Calculated properties

formula, space group, theory, result, experiment
Cs2LiYF6, Fm-3m, PBEsol, CBM effective mass 0.45 m0, -
Ni, Fm-3m, PBE, DOS within ~0.2 eV of EF 1.659 states/eV per atom; Fermi velocity averaged over the Fermi surface 2.868 10⁵ m/s; spin polarization ratio near the Fermi energy -79.17 %; largest atomic spin magnetic moment 0.722 Bohr magnetons, "ordered moment 0.62 μB (for Ni, neutron scattering)"